At the r²SCAN level, HgPbF6 [R-3] (on the lattice of HgRhF6) shows a calculated band gap of 1.95 eV.
At the HSE level, Mo<sub>3</sub>W<sub>3</sub>Si<sub>2</sub> [R32] (+2% biaxial strain in the (0001) plane) shows a calculated band gap of 0.00 eV.
At the r²SCAN level, Ca2Ag8BiSb [P-4m2] shows a calculated band gap of 0.00 eV.
According to HSE, NbCo<sub>2</sub>NiSi<sub>5</sub> [P3m1] has a calculated band gap of 0.00 eV.
At the r²SCAN level, inverse perovskite Sc<sub>3</sub>InN (+1.5% uniaxial strain along [001], other dimensions held) shows a calculated band gap of 0.00 eV.
At the r²SCAN level, In<sub>2</sub>Al<sub>5</sub>As<sub>4</sub>Sb<sub>3</sub> [R3m] (+0.75% uniaxial strain along [0001]) (remark: doubtful: the gap is so narrow that the bands may be crossed or inverted) shows a calculated band gap of 0.03 eV.
At the GGA-PBEsol level, Ba4Pd [Pm-3m] shows a calculated band gap of 0.00 eV.
According to r²SCAN, FeS [P-6m2] (on the lattice of TiS) has a calculated band gap of 0.00 eV. Experiment gives unstrained FeS (hexagonal troilite, P-62c) a band gap of 0.04 eV.